With r2SCAN+U+rVV10, we obtain for Cs2CoCl4 in No. 62 a stiffness coefficient c11 of 32.5 GPa, a stiffness coefficient c12 of 10.8 GPa, a stiffness coefficient c13 of 9.9 GPa, a stiffness coefficient c22 of 29.3 GPa, a stiffness coefficient c23 of 9.1 GPa and a stiffness coefficient c33 of 25.8 GPa. With r²SCAN, we obtain for BP in No. 166 a bulk elastic modulus of 167 GPa. Measurements on BP (cubic zinc-blende, F-43m) find a bulk modulus of 179 GPa (single crystal, 300 K, single-crystal synchrotron XRD in diamond anvil cell). With r2SCAN+rVV10, we obtain for Rb2Ni2USe4 in No. 2 an average volume per atom of 25.3 Å³ per atom. Calculations on Co4Rh3 in No. 139 with r²SCAN yield a net magnetization of 1.49 Bohr magnetons per atom. Calculations on CaBi2 in No. 141 with r2SCAN+rVV10 yield an unscreened Drude plasma energy of 4.39 eV, a lowest bare plasma energy over all polarisations of 1.41 eV, a ħω of the lowest plasmon of 13.71 eV, a localized surface plasmon resonance quality factor −ε_1/ε_2 at 633 nm of 0.35, a solar absorptance of an opaque sample of 35 % and a luminous transmittance of a 10 nm thick film of 24 %. With r2SCAN shifted to the HSE06 gap, we obtain for CaZnSbF in No. 129 a long-wavelength refractive index of 3.01, an electronic part of the relative permittivity (ε_el) of 9.04, a refractive index at 589 nm of 3.46, a birefringence Δn at long wavelengths of 0.221, an optical anisotropy Δn (589 nm) of 0.423 and a threshold energy for direct absorption of 1 per micrometer of 2.69 eV. Calculations on ordered LaPt2Ge1.5Si0.5 in No. 115 with r²SCAN yield a ⟨V_Bader⟩(La) of 20.8 Å^3, a ⟨V_Bader⟩(Pt) of 22.8 Å^3, a ⟨V_Bader⟩(Ge) of 15.3 Å^3 and a ⟨V_Bader⟩(Si) of 13.2 Å^3. With r²SCAN, we obtain for V2Mo2Al in C2/m a smallest vanadium–vanadium separation d_min of 2.51 Å, a smallest molybdenum–molybdenum separation d_min of 2.52 Å, a distance between the nearest vanadium and molybdenum atoms of 2.59 Å and a distance between the nearest vanadium and aluminum atoms of 2.68 Å. Calculations on Tl6TeO6 in No. 148 with r²SCAN yield an absolute value of eQV_zz/h at the oxygen nucleus of 6.02 MHz and a highest nuclear quadrupole resonance frequency of oxygen of 1.80 MHz. With r²SCAN, we obtain for Sr6Zn5Al in No. 65 a V_zz at the Al nucleus of -0.26 ×10²¹ V/m², an EFG asymmetry (Al) of 0.73, an absolute value of eQV_zz/h at the aluminum nucleus of 0.911 MHz and a highest nuclear quadrupole resonance frequency of aluminum of 0.252 MHz. Calculations on C10H16N2O4 in P21/c with HSE06 yield a calculated smallest direct band-gap energy E_g,dir of 4.47 eV and a calculated band gap including spin-orbit coupling of 4.39 eV. With r²SCAN, we obtain for Ti3NbNi12 in No. 123 a formation enthalpy of -0.36 eV per atom. With r2SCAN+U shifted to the HSE06 gap, we obtain for CaInVF6 in No. 149 a long-wavelength refractive index of 1.57, an electronic part of the relative permittivity (ε_el) of 2.46, a refractive index at 589 nm of 1.59, a birefringence Δn at long wavelengths of 0.022, an optical anisotropy Δn (589 nm) of 0.025 and an Abbe's number of 32. Calculations on Mn3NiRh12 in P4/mmm with r2SCAN with spin–orbit coupling yield an orbital contribution to the Ni magnetic moment with spins oriented along the c axis of 0.044 Bohr magnetons and a m_L(Ni) with spins along the a direction of 0.043 Bohr magnetons. Calculations on TiPd4In3 in No. 123 with r²SCAN yield a bulk elastic modulus of 141 GPa. With r²SCAN, we obtain for VCrP4 in Cm a Drude plasma frequency of 0.86 eV, a root mean square (RMS) electron velocity on the Fermi surface of 1.57 ×10⁵ m/s, a ρ_0λ product of 135 ×10⁻¹⁶ Ω m², a lowest free-carrier plasma energy of 0.63 eV, an ω_p,max of 1.17 eV and a resistivity × MFP along the best axis of 93.8 ×10⁻¹⁶ Ω m².